Calculated properties

[HSE] Cd2HgSnS4 (space group Pmm2): calculated Eg^dir = 1.830 eV
[WC] SnSi3 (space group P-4m2), +1.5% uniaxial strain along [100] (remark: doubtful: the gap is so narrow that the bands may be crossed or inverted): calculated Eg^dir = 0.280 eV
[HSE] Ca3Sr3As4P2 (space group P-62m): calculated Eg^dir = 1.504 eV
[B1WC] NaLiRb2S2 (space group C2): calculated Eg^dir = 2.916 eV
[B3LYP] KSe (space group Cmce): calculated Eg^dir = 3.002 eV
[r2SCAN+SOC] CsScS2 (space group C2/c): calculated Eg^dir = 3.000 eV
[r2SCANh] CsCdAs (space group P4/nmm): calculated Eg^dir = 1.022 eV
[LDA] Cs4BeAs2 (space group R-3m): calculated Eg^dir = 0.934 eV
[HSE] KLiTe (space group P4/nmm): calculated Eg^dir = 3.288 eV
[LDA] ordered PbSe0.5Te0.5 (space group R-3m): calculated Eg^dir = 0.295 eV [lab value: PbSe0.5Te0.5 (alloy, Fm-3m): band gap = 0.3 eV (300 K, optical gap)]
[B3PW91] Sr2GeSiN4 (space group I-4): calculated Eg^dir = 5.178 eV
[PBE0] Cs2K2OAt2 (space group I4/mmm), in the unit cell of Cs2Rb2OAt2: calculated Eg^dir = 2.866 eV
[HSE] ordered BeS0.5Te0.5 (space group I-42d): calculated Eg^dir = 2.990 eV
[HSE] Mg4HgS2Se3 (space group R3m), sheared by +1.2% between the [11-20] and [0001] axes: calculated Eg^dir = 1.690 eV, ΔE vs. the undeformed cell = 0.183 meV atom⁻¹, τ_shear = 0.192 GPa
[r2SCANh] indium mononitride (space group F-43m): calculated Eg^dir = 0.421 eV [lab value: band gap = 0.61 eV (zincblende, direct)]
[evGW0@r2SCAN] Cd2HgSTe2 (space group Imm2): calculated Eg^dir = 0.937 eV
[DD-r2SCANH] BaMg2As2O8 (space group R-3), under 1.5 GPa pressure: calculated Eg^dir = 7.676 eV
[HSE06+D3] 1T-stannic selenide (space group P-3m1), sheared by +4.5% between the [11-20] and [1-100] axes: calculated Eg^dir = 1.945 eV, ΔE vs. the undeformed cell = 7.306 meV atom⁻¹, τ_shear = 1.798 GPa [lab value: unstrained SnSe2 (P-3m1): smallest direct gap = 1.62 eV (optical measurement)]
[MS0] calcium monoaluminate (space group Fd-3m): calculated Eg^dir = 5.115 eV
[HSE06+D3] TeCl3 (space group Cm), under 2 GPa pressure: calculated Eg^dir = 3.701 eV
[HSE] wurtzite boron monoarsenide, +0.5% (10-10) biaxial strain: calculated Eg^dir = 2.971 eV [lab value: unstrained BAs (zinc blende, F-43m): smallest direct gap = 4.12 eV (300 K, spectroscopic ellipsometry)]
[SCAN0] CaLa2SiO6 (space group R-3): calculated Eg^dir = 7.514 eV
[DD-RSH-CAM] InGa2P2As (space group I-4m2): calculated Eg^dir = 1.515 eV
[HISS] Mg7S3Te4 (space group Imm2): calculated Eg^dir = 2.937 eV
[HSE06+D3(BJ)] beta-GaS (space group P63/mmc), started as P63/mmc: calculated Eg^dir = 2.779 eV [lab value: smallest direct gap = 2.92 eV (modulated reflectance at room temperature)]
[HSE] Sc2GaAl2N5 (space group I-4m2): calculated Eg^dir = 3.769 eV
[HISS] InGa2As3 (space group C2/m): calculated Eg^dir = 1.177 eV
[HSE] MgB2GeN4 (space group I-42m): calculated Eg^dir = 4.506 eV
[B1WC] ZnAlPSe (space group R3m): calculated Eg^dir = 3.116 eV
[TASK] CaTlSbBr2Cl4 (space group C2): calculated Eg^dir = 4.083 eV
[PBE0] ZnHg2SeTe2 (space group P3m1): calculated Eg^dir = 0.768 eV
[HSE] Cd2Mg5S7 (space group R3m): calculated Eg^dir = 3.299 eV